cubic CuIr2S4: calculated and measured properties

Lattice constant a. Calculations give 9.931 Å with PBE. Experiment gives 9.847 Å (295 K, diffraction), 9.847 Å (cuproiridsite) and 9.849 Å (single crystal, 295 K).

Density. Calculations give 8 g/cm³ with r2SCAN, 8.09 g/cm³ with r2SCAN+rVV10 and 7.815 g/cm³ with PBE. Experiment gives 7.84 g/cm³ (cuproiridisite).

Volume. Calculations give 16.7 Å³/atom with PET-OMAD-S (machine-learned potential), 17.1 Å³/atom with r2SCAN, 16.9 Å³/atom with r2SCAN+rVV10, 17.54 Å³/atom with SevenNet-0 (machine-learned potential), 16.47 Å³/atom with LDA, 17.44 Å³/atom with PET-OMat-S (machine-learned potential) and 17.48 Å³/atom with PBE. Experiment gives 17.05 Å³/atom (295 K, diffraction).